CdTe, (110) film, about 14 Å thick, with S for the outermost Te
functional: RPBE
calculated E_g: 1.01 eV

Zr₄CN₃ (#221)
functional: DFT-r2SCAN
calculated E_g: 0.00 eV

WP, (100) thin film, ~11 Å thick
functional: DFT (LDA)
calculated E_g: 0.00 eV

CoFe, (110) film, about 8 Å thick, with Ti for the outermost Fe
functional: DFT-r2SCAN
remark: doubtful
calculated E_g: 0.00 eV

YbMg2Sb2 (P-3m1), (0001) surface, 7.4 Å film
functional: DFT-PBEsol
remark: 4f levels left out
calculated E_g: 1.33 eV

LaY₄N₅ (#166)
functional: DFT-PBE
calculated E_g: 0.21 eV

FeB4 (Pnnm), (010) surface, 5.3 Å film
functional: r2SCAN+rVV10
calculated E_g: 0.00 eV
measured: bulk FeB4 (Pnnm): band gap = 0 eV (a metal, no gap)

Ta2O5 (Pmmn), (010) surface, 6.5 Å film
functional: HSE06@PBE
calculated E_g: 3.79 eV
measured: bulk Ta2O5 (phase not stated): band gap = 4.0 eV

VNbO4 (Pmma)
functional: DFT-r2SCAN
remark: doubtful: so small a gap may close between the k-points
calculated E_g: 0.02 eV

InS (#12)
functional: HSE06@PBE
calculated E_g: 1.39 eV
measured: InS (β, orthorhombic, Pnnm): band gap = 2.07 eV (indirect)

ordered Sn₀.₅Si₀.₅O₂ (#5)
functional: PBEsol0
calculated E_g: 4.97 eV

SrBiO₂I (#63), (100) slab, thickness t = 5.9 Å
functional: DFT-r2SCAN
calculated E_g: 3.14 eV

MgSiO₃ (#12), (100) slab, thickness t = 10.3 Å
functional: DFT-PBEsol
calculated E_g: 3.18 eV
measured: bulk MgSiO3 (enstatite, Pbca): band gap = 8.8 eV (300 K, normal-incidence specular reflectance)

ScHO2 (Cmc21)
functional: DFT-HSE06
calculated E_g: 6.29 eV

InGa₂Al₃Sb₆ (#157), (10-10) slab, thickness t = 6.7 Å
functional: DFT-PBE
calculated E_g: 0.54 eV

PbCO₃, (010) thin film, ~8 Å thick
functional: WC
calculated E_g: 3.56 eV

CuAuSn, (001) thin film, ~13 Å thick
functional: PW91
calculated E_g: 0.00 eV

cubic CsPbCl₃ (#221)
functional: PBEsol0
calculated E_g: 3.08 eV

ZrGeSi4O12 (C222)
functional: HSE03
calculated E_g: 6.16 eV

ordered CdS₀.₅Se₀.₅ (#186), (10-10) slab, thickness t = 11.0 Å
functional: DFT-r2SCAN
calculated E_g: 1.24 eV

YIn₂N₃ (#71), (010) slab, thickness t = 7.2 Å
functional: DFT-PBEsol
calculated E_g: 0.41 eV

ordered AlP₀.₈As₀.₂ (#82)
functional: DFT-PBEsol
calculated E_g: 1.41 eV

TaGeC₂ (#186), (10-10) slab, thickness t = 8.4 Å
functional: DFT (LDA)
calculated E_g: 0.00 eV

TaNb3V2C6 (C2/m), (100) surface, 9.2 Å film
functional: DFT-r2SCAN
calculated E_g: 0.00 eV

Si-XII, (10-11) slab, d_slab = 10.5 Å, hydrogen termination
functional: DFT (LDA)
calculated E_g: 0.49 eV
measured: bulk Si (adamantine, Fd-3m): band gap = 1.12 eV (300 K)

Mg₂CdO₃ (#71), (010) slab, thickness t = 4.4 Å
functional: HSE06@PBE
calculated E_g: 3.23 eV

AuCuHgI₄ (#16)
functional: DFT-PBEsol
calculated E_g: 0.39 eV

Mg2Zn3O5 (Imm2)
functional: revPBE
calculated E_g: 1.58 eV
measured: Zn0.6Mg0.4O (alloy, wurtzite, P63mc): optical gap = 4.35 eV (film, 298 K, direct-gap plot, excitonic edge, barrier layer, optical transmittance)

D022 VPd₃
functional: PBE+rVV10L
calculated E_g: 0.00 eV

W2Mo5, (001) film, about 10 Å thick ({411} on the underlying cubic axes), with Ru for the outermost Mo
functional: DFT-PBE
calculated E_g: 0.00 eV

TaNb₂N₃ (#155), (10-10) slab, thickness t = 8.8 Å
functional: RPBE
calculated E_g: 0.00 eV

ordered Rb₀.₅K₀.₅Cl (#166), (11-20) slab, thickness t = 9.0 Å
functional: PBE0@PBE
calculated E_g: 6.35 eV